Formula & Symmetry & Case & measured & Theory & Remark & top zone-centre optical mode [cm-1] \\
\hline
ScTaO4 & Cmmm & -2% biaxial strain in the (100) plane & - & DFT-PBEsol & without LO-TO splitting & 838 \\
LiNbO3 (lithium metaniobate) & C2/m & - & LiNbO3 (R-3): highest zone-centre phonon = 738 cm⁻¹ (powder, Raman scattering) & DFT-PBEsol & without LO-TO splitting & 750 \\
PbCs2GeI6 & Fm-3m & - & - & DFT-r2SCAN & without LO-TO splitting & 124 \\
Na2AgI3 (sodium silver iodide) & P-3m1 & +0.8% biaxial strain in the (0001) plane & - & DFT-PBEsol & without LO-TO splitting & 179 \\